DFT results

HgNbSeS2, freestanding sheet by GGA-PBEsol → theoretical band gap 1.36 eV
LaScO3 [P3m1], on the lattice of LaLuO3 by GW (G₀W₀@PBE) → theoretical band gap 5.27 eV; vs expt.: unstrained LaScO3 (Pnma): band gap = 6.0 eV (onset of optical conductivity)
FeB-type ZrSi by optB86b-vdW → theoretical band gap 0.00 eV; vs expt.: band gap = 0 eV (B27, metallic, no gap)
TlAu3NI [P3m1], on the lattice of CsAu3NI by GGA-PBEsol → theoretical band gap 0.89 eV
SiO2 [I4/mmm], at 3 GPa by r²SCAN → theoretical band gap 6.05 eV; vs expt.: SiO2 (amorphous, fused silica) at ambient pressure: band gap = 9.0 eV (298 K)
ordered Ga0.8Al0.2P [I-4m2] by HSEsol → theoretical band gap 2.20 eV
ordered In0.8Ga0.2P0.8As0.2 [Imm2] by HSE → theoretical band gap 1.05 eV
ordered Cs1.5Rb0.5PtCl6 [P-4m2] by HSE → theoretical band gap 3.43 eV
rock-salt ZnTe by DFT-LDA → theoretical band gap 0.00 eV; vs expt.: ZnTe (phase not stated): band gap = 2.25 eV (direct, mainly room-temperature values)
SrSnTi2O6 [I-42m] by PBE+U → theoretical band gap 1.64 eV
LaCo3B4O12 [R32], +3% biaxial strain in the (0001) plane, other dimensions held by GGA-PBEsol → theoretical band gap 0.46 eV
Sr2OS [R-3m] by PBE0@PBE → theoretical band gap 4.36 eV
ordered Ta0.5Nb0.5Mo [P2/m], +3.6% uniaxial strain along [100], other dimensions held by LDA (VWN) → theoretical band gap 0.00 eV
WGeSi [Amm2], +1% uniaxial strain along [010] by GGA-PBE → theoretical band gap 0.00 eV
ZrWN2 [P-6], -1% biaxial strain in the (0001) plane by r²SCAN → theoretical band gap 0.00 eV
HfNb3Si4 [Pm], -1.2% uniaxial strain along [100] by GGA-PBE → theoretical band gap 0.00 eV
Bi2Sb2SeTe5, sheet, +3% uniaxial strain along a shortest lattice vector by HSE06+D3(BJ) (remark: doubtful: the k-points may have missed a band edge, or a crossing of bands) → theoretical band gap 0.95 eV
Na4Au2CS [Amm2] by GGA-PBEsol → theoretical band gap 0.00 eV
InS [P63/mmc], started as P63/mmc by GW (G₀W₀@PBE) → theoretical band gap 1.52 eV; vs expt.: InS (orthorhombic, Pnnm): band gap = 1.9 eV
Y3AlP4 [Pm-3m] by r²SCAN → theoretical band gap 0.00 eV
CuPt-ordered InGaAs2 [R3m] by PBEsol0 → theoretical band gap 1.05 eV; vs expt.: Ga0.5In0.5As (alloy, F-43m): band gap = 0.72 eV (polycrystal, 300 K, direct, n = 5e16 to 2.5e18 cm-3, photoconductivity)
IrPd2NiGe2 [P-4m2] by r²SCAN → theoretical band gap 0.00 eV
PbSnCdSe3 [I4mm], at 2 GPa by r²SCAN → theoretical band gap 0.00 eV
Mn3CoNi4 [Cmmm], +1.6% biaxial strain in the (001) plane by GGA-PBE → theoretical band gap 0.00 eV